First-principles data

- NiTa2O6 (P4_2/mnm): r²SCAN+U maximum on-site magnetic moment 1.71 μ_B, μ_0M_s 0.00 T, FM stabilisation energy against the most favourable competing order -4 meV per magnetic atom; vs measured: ordered moment = 1.6 μB (for Ni, 1.5 K, neutron powder diffraction)
- pyrochlore Lu2V2O7: HSE06 maximum on-site magnetic moment 0.82 μ_B, μ_0M_s 0.19 T, FM stabilisation energy against the most favourable competing order 5 meV per magnetic atom; vs measured: ordered moment = 0.95 μB (powder, for V, 5 K, SQUID saturation moment per V), net moment = 0.176 μB/atom (at 5 K, by magnetisation measurements, on a polycrystal)
- NiP4O11 (P21/c): r²SCAN+U (remark: the magnetic order is undecided) maximum on-site magnetic moment 1.75 μ_B, μ_0M_s 0.11 T, FM stabilisation energy against the most favourable competing order 0.0 meV per magnetic atom
- V5Ge3C (P6_3/mcm): r2SCAN maximum on-site magnetic moment 0.87 μ_B, μ_0M_s 0.00 T, magnitude of the spin polarization at the Fermi level 0.00 %, FM stabilisation energy against the most favourable competing order -9 meV per magnetic atom
- NiCu7 (R-3m): r2SCAN (remark: the magnetic order is undecided) maximum on-site magnetic moment 0.45 μ_B, μ_0M_s 0.05 T, magnitude of the spin polarization at the Fermi level 14 %, FM stabilisation energy against the most favourable competing order 0.0 meV per magnetic atom
- Ba4Ag3Mn2O4S4 (Ibam): r2SCAN (remark: the magnetic order is undecided) maximum on-site magnetic moment 3.74 μ_B, μ_0M_s 0.00 T, magnitude of the spin polarization at the Fermi level 0.00 %, FM stabilisation energy against the most favourable competing order -2 meV per magnetic atom
- TmMn6Ga2Sn4 (P6/mmm): r2SCAN (remark: 4f moments left out) maximum on-site magnetic moment 3.55 μ_B, μ_0M_s 0.00 T, magnitude of the spin polarization at the Fermi level 0.00 %, FM stabilisation energy against the most favourable competing order -4 meV per magnetic atom
- CoBe3 (I4/mmm): r2SCAN maximum on-site magnetic moment 1.07 μ_B, μ_0M_s 0.35 T, magnitude of the spin polarization at the Fermi level 99 %, FM stabilisation energy against the most favourable competing order 13 meV per magnetic atom